First-principles data

Crystal & Symmetry & Functional & Result & experiment \\
\hline
AgSO3F & P21 & HSE06 hybrid DFT & theoretical smallest direct gap 4.88 eV & - \\
vacancy-ordered double perovskite Cs2GeCl6 & - & DFT (PBE) & theoretical smallest direct gap 2.19 eV & - \\
Na2 Nb3 Tc3 Te6 & P3_1, No. 144 & HSE06 hybrid DFT & theoretical smallest direct gap 0.27 eV & - \\
In1 Na1 S2 & P2/m, No. 10 & HSE06 hybrid DFT & theoretical smallest direct gap 1.37 eV & - \\
CdI2-type SiS2 & - & HSE06 hybrid DFT & theoretical smallest direct gap 2.85 eV & - \\
rhombohedral TiF3 & - & r2SCAN meta-GGA & theoretical smallest direct gap 0.35 eV & - \\
Ga1 Ni1 Ta1 & F-43m, No. 216 & r2SCAN+rVV10 & theoretical smallest direct gap 0.54 eV & - \\
Br6 Cs2 Cu1 La1 & Fm-3m, No. 225 & HSE06 hybrid DFT & theoretical smallest direct gap 4.33 eV; density 4.37 g/cm^3; E_hull (compound itself excluded from the hull) 54 meV atom⁻¹ & - \\
TlSbO3 & Fd-3m & HSE06 hybrid DFT & theoretical smallest direct gap 1.30 eV & - \\
Li3 Sb1 Se4 & P-43m, No. 215 & HSE06 hybrid DFT & theoretical smallest direct gap 2.97 eV; density 2.93 g/cm^3; E_hull (compound itself excluded from the hull) 45 meV atom⁻¹ & - \\
CsAlSeS & C2/c & HSE06 hybrid DFT & theoretical smallest direct gap 4.11 eV; density 3.65 g/cm^3; E_hull (compound itself excluded from the hull) 9 meV atom⁻¹ & - \\
CeCoPa2O8 & P42/nnm & r2SCAN+U & theoretical smallest direct gap 2.32 eV & - \\
B2 Cs1 F8 Li1 & R-3, No. 148 & HSE06 hybrid DFT & theoretical smallest direct gap 10.18 eV; density 2.91 g/cm^3; E_hull (compound itself excluded from the hull) 12 meV atom⁻¹ & - \\
B3 H13 Mg2 & R32, No. 155 & HSE06 hybrid DFT & theoretical smallest direct gap 7.28 eV & - \\
N1 Nb1 O2 Sr1 & Ima2, No. 46 & r2SCAN+rVV10 & theoretical smallest direct gap 1.81 eV & N1 Nb1 O2 Sr1 (perovskite, I4/mcm): band gap 1.8 eV (powder, UV-vis diffuse reflectance spectroscopy) \\
Li4CaS3 & P-43m & HSE06 hybrid DFT & theoretical smallest direct gap 2.32 eV & - \\